Simulation summary

[r2SCAN] orthorhombic Na4O(N3)2 [Cmce, #64]: average volume per atom = 15 Å^3/atom
[r2SCAN] orthorhombic calcium cobalt germanide Ca2Co3Ge5 [Ibam, #72]: average volume per atom = 16 Å^3/atom
[r2SCAN+rVV10] trigonal rubidium lanthanum zinc sulfide Rb2La2ZnS5 [P3m1, #156]: average volume per atom = 28 Å^3/atom
[r2SCAN+D4] triclinic Ra2P2PoS5 [P1, #1]: average volume per atom = 29 Å^3/atom
[r2SCAN] tetragonal intermetallic Cs2RhPb4 [I4/mcm, #140]: average volume per atom = 43 Å^3/atom
[r2SCAN+U] tetragonal La2CoO4 [I4/mmm, #139]: average volume per atom = 14 Å^3/atom; vs measured: La2CoO4 (Cmce): volume 13.50 Å³/atom (diffraction)
[r2SCAN] rhombohedral CmTiTa3C5 [R3m, #160]: average volume per atom = 12 Å^3/atom
[PBE] cubic Mg2Si: average volume per atom = 21 Å^3/atom; vs measured: volume 21.22 Å³/atom (diffraction)
[r2SCAN] triclinic sodium iron sulfide NaFeS2 [P1, #1]: average volume per atom = 23 Å^3/atom; vs measured: NaFeS2 (I222): volume 22.84 Å³/atom (diffraction)
[r2SCAN] tetragonal intermetallic Cs2HgSn2 [P-42m, #111]: average volume per atom = 60 Å^3/atom
[r2SCAN] HfZr2O6 [P42/nmc]: average volume per atom = 11 Å^3/atom
[r2SCAN] tetragonal intermetallic Pd2AgZn [P4/mmm, #123]: average volume per atom = 15 Å^3/atom
[r2SCAN] monoclinic ZnBeSi2O6 [C2, #5]: average volume per atom = 12 Å^3/atom
[r2SCAN+rVV10] rhombohedral BiTeF [R3m, #160]: average volume per atom = 27 Å^3/atom
[PBE] tetragonal NaAlSiS4 [I-4, #82]: average volume per atom = 24 Å^3/atom
[HSE06] tetragonal cesium chromium fluoride Cs2CrF4 [P4/mmm, #123]: average volume per atom = 26 Å^3/atom
[r2SCAN] Sr2SiO4 [Pnma]: average volume per atom = 16 Å^3/atom
[r2SCAN+rVV10] monoclinic strontium lanthanum tantalum oxide SrLaTaO5 [C2, #5]: average volume per atom = 14 Å^3/atom
[r2SCAN+rVV10] trigonal nickel gallium sulfide NiGa2S4 [P-3m1, #164]: average volume per atom = 19 Å^3/atom
[r2SCAN+U] monoclinic barium manganese iron oxide Ba2MnFeO6 [C2, #5]: average volume per atom = 13 Å^3/atom
[r2SCAN+rVV10] tetragonal OsOF3 [I4/m, #87]: average volume per atom = 13 Å^3/atom
[r2SCAN] hexagonal Eu3SiO5 [P63mc, #186]: average volume per atom = 15 Å^3/atom
[r2SCAN+rVV10] orthorhombic Mn5(NH3)2Se5 [Imm2, #44]: average volume per atom = 17 Å^3/atom
[optB86b-vdW] rhombohedral SbSeCl [R-3m, #166]: average volume per atom = 29 Å^3/atom
[r2SCAN] orthorhombic thorium rhodium germanide ThRhGe [Pnma, #62]: average volume per atom = 20 Å^3/atom
[r2SCAN] tetragonal CuAlGe2As4 [I-42m, #121]: average volume per atom = 22 Å^3/atom
[HSE06] rhombohedral Ba2AuO2I [R-3m, #166]: average volume per atom = 29 Å^3/atom
[r2SCAN] monoclinic scandium ruthenium germanide Sc2RuGe2 [C2/m, #12]: average volume per atom = 18 Å^3/atom
[r2SCAN] orthorhombic intermetallic MgNi2In3Sn2 [Amm2, #38], no spin: average volume per atom = 20 Å^3/atom
[r2SCAN] triclinic lithium barium phosphide LiBaP7 [P-1, #2]: average volume per atom = 28 Å^3/atom
[r2SCAN] Ho2S3 [P6322]: average volume per atom = 25 Å^3/atom
[r2SCAN+D4] tetragonal LuOI [P4/nmm, #129]: average volume per atom = 23 Å^3/atom; vs measured: volume 22.80 Å³/atom (293 K, diffraction)